According to SG4, quartz-type GeO₂ (+3% biaxial strain parallel to (0001)) has a lowest Γ-point phonon frequency excluding acoustic modes (imaginary reported as negative) of 102.9 cm⁻¹, a relative permittivity εr (electronic contribution, averaged over directions) of 3.030, an isotropically averaged refractive index n(λ → ∞) of 1.741 and an optical birefringence (extraordinary minus ordinary) of 0.013. When unstrained GeO2 (P42/mnm) is measured, the electronic permittivity is 4.1 (in the basal plane). When unstrained GeO2 (hexagonal, P3121) is measured, the size of the birefringence is 0.04. When unstrained GeO2 (quartz, P3121) is measured, the refractive index is 1.735.

At the EAM (force field) level, TaMo5 (P2/m) (+1% uniaxial strain along [100]) shows a lowest Γ-point phonon frequency excluding acoustic modes (imaginary reported as negative) of 140.4 cm⁻¹.

According to SevenNet-l3i5 (machine-learned potential), NiWO₄ (P2/c) (-1.5% biaxial strain parallel to (100)) (remark: not the ground state) has a lowest Γ-point phonon frequency excluding acoustic modes (imaginary reported as negative) of 96.07 cm⁻¹.

According to GGA-PBEsol, Zn₃Se₂Te (Imm2) (+1.5% biaxial strain parallel to (001)) has a lowest Γ-point phonon frequency excluding acoustic modes (imaginary reported as negative) of 59.14 cm⁻¹.

At the vdW-DF2 level, HfSnSe₄ (P2/m) shows a lowest Γ-point phonon frequency excluding acoustic modes (imaginary reported as negative) of 27.00 cm⁻¹.

According to r²SCAN+rVV10, ReTe₂ (P6₃/mmc) has a lowest Γ-point phonon frequency excluding acoustic modes (imaginary reported as negative) of 21.42 cm⁻¹.

According to vdW-DF3-opt2, CsBaHgSb (F-43m) has a lowest Γ-point phonon frequency excluding acoustic modes (imaginary reported as negative) of 42.32 cm⁻¹.

According to PET-MAD-S 1.6 (machine-learned potential), MgPd₅ (Cmmm) (+1.2% biaxial strain parallel to (001)) has a lowest Γ-point phonon frequency excluding acoustic modes (imaginary reported as negative) of 107.7 cm⁻¹.

According to GGA-PBEsol, TaNbRh2Pt2Zn2 (C222) has a lowest Γ-point phonon frequency excluding acoustic modes (imaginary reported as negative) of 83.79 cm⁻¹.

At the GGA-PBEsol level, RbLiZnS2 (C2/c) (+4.5% biaxial strain in the (100) plane, other dimensions held) shows a lowest Γ-point phonon frequency excluding acoustic modes (imaginary reported as negative) of 38.84 cm⁻¹, a relative permittivity εr (electronic contribution, averaged over directions) of 4.359 and an isotropically averaged refractive index n(λ → ∞) of 2.088.

At the GGA-PBEsol level, Ti3Ir2NiZnAl2 (Amm2) shows a lowest Γ-point phonon frequency excluding acoustic modes (imaginary reported as negative) of 94.36 cm⁻¹.

According to GGA-PBEsol, NaBr (P4₂/mnm) has a lowest Γ-point phonon frequency excluding acoustic modes (imaginary reported as negative) of 14.47 cm⁻¹, a relative permittivity εr (electronic contribution, averaged over directions) of 2.281, an isotropically averaged refractive index n(λ → ∞) of 1.510 and an optical birefringence (extraordinary minus ordinary) of -0.001. As measured, NaBr (Fm-3m) has a refractive index of 1.64 (single crystal, at 589.3 nm). As measured, NaBr (NaCl type, Fm-3m) has an electronic permittivity of 2.62.

At the Stillinger-Weber (force field) level, ordered Hg₀.₂Zn₀.₈Se₀.₂Te₀.₈ (Cm) (-0.75% biaxial strain parallel to (001)) shows a lowest Γ-point phonon frequency excluding acoustic modes (imaginary reported as negative) of 41.33 cm⁻¹.

According to PET-OMat-S (machine-learned potential), PbGa₂Te₄ (Cccm) has a lowest Γ-point phonon frequency excluding acoustic modes (imaginary reported as negative) of -25.42 cm⁻¹.

According to r²SCAN, Ti₅In (P-62m) (+1% (0001) biaxial strain, out-of-plane dimension fixed) has a lowest Γ-point phonon frequency excluding acoustic modes (imaginary reported as negative) of 119.5 cm⁻¹.

At the optB88-vdW level, PtPbSeTe (Pmn2₁) shows a lowest Γ-point phonon frequency excluding acoustic modes (imaginary reported as negative) of 31.49 cm⁻¹.